First-principles data

Formula, Space group, System, Theory, Remark, Result, measured
cuprite (Cu2O), -, -, SevenNet-0 (machine-learned potential), without LO-TO splitting, ω_max(Γ) 570 cm⁻¹, "highest zone-centre phonon = 605 cm⁻¹ (cuprite, single crystal, infrared reflectance with Kramers-Kronig transformation)"
AlCu2InS4, No. 164, -, hybrid DFT (HSE06), -, calculated minimum direct band gap 2.357 eV, -
Mg3In2GeO8, Cm, -, mBJ, doubtful, reciprocal of the direction-averaged inverse hole effective mass 4.787 m_0, -
cubic perovskite O3SnSr, -, -, DFT-PBEsol, -, ρ_calc 6.284 g/cc, "O3SnSr (orthorhombic, Pnma): density = 6.56 g/cm³ (powder, X-ray density)"
Sn3S2Se4, P3m1, -, PET-OMAD-S+D3(BJ) (machine-learned potential), doubtful: it relaxed to a cell whose proportions differ from the given one's by over 8%, single-crystal elastic constant C44 16.42 GPa; ν (Hill average) 0.282, -
wurtzite AsGa, No. 186, -, rev-vdW-DF2, doubtful: the gap is so narrow that the bands may be inverted, effective mass of electrons 0.02 m_0, AsGa (phase not stated): electron mass = 0.066 m_e (smallest effective mass)
O6ScSr2Ta, No. 38, +1.8% [001]/[100] shear strain, vdW-DF, doubtful: the cell may not be fully relaxed, effective mass of electrons 0.47 m_0, -
ordered Si0.25Ge0.75O2, No. 71, external pressure of 1.5 GPa, rigid-ion Morse (force field), -, atomic volume 9.1 Å³/atom, -